Calculated properties

RuIr (P4/mmm) was studied in DFT (PBEsol), where its density equals 17.79 g cm⁻³, its average nearest-neighbor distance ⟨d_NN⟩ equals 2.683 Å, its mean separation ⟨d⟩ between iridium and its 12 closest neighbors equals 2.685 Å and its mean separation ⟨d⟩ between ruthenium and its 12 closest neighbors equals 2.685 Å.

Within DFT (PBEsol), cubic zinc sulfide (under uniaxial strain of -1% in the [110] direction) (remark: doubtful) is found to have an average lateral strain of 0.332 %.

Within bond-order (force field), hexagonal zinc telluride (P6₃mc) is found to have a cell volume per atom of 27.4 Å3/atom. In experiments on it, the volume is 27.59 Å³/atom (diffraction).

Within DFT (PBEsol), In₂AlPSb₂ (I4̄m2) is found to have an elastic modulus C33 of 77.19 GPa, an elastic modulus C44 of 33.67 GPa, an isotropic Poisson ratio (VRH) of 0.286, a Vickers hardness predicted by an empirical model of 3.985 GPa, a longitudinal wave speed c_L in a polycrystal of 4.210 km/s and a transverse acoustic velocity v_T in polycrystalline form of 2.304 km/s.

CuZnP (F4̄3m) was studied in PET-OMat-S (machine-learned potential), where its G_VRH equals 43.57 GPa, its E_VRH equals 112.4 GPa, its elastic modulus C11 equals 135.7 GPa, its elastic modulus C12 equals 65.59 GPa, its elastic modulus C44 equals 50.40 GPa and its isotropic Poisson ratio (VRH) equals 0.289.

ZnO (zinc oxide) (F4̄3m) (under uniaxial strain of -1.2% in the [110] direction) was studied in DFT (PBE), where its cell volume per atom equals 12.4 Å3/atom. Measurements on unstrained ZnO (P63mc) find a volume of 11.90 Å³/atom (293 K, diffraction).

Within r²SCAN+rVV10, NaAlSi (P4/nmm) (under 2 GPa) is found to have a N(E) within ~0.2 eV of E_F of 0.097 states/eV per atom.

Within DFT (PBEsol), NaLiCo₂O₄ (R3̄m) (1/1 superlattice) is found to have an electron effective mass m* of 1.29 m0.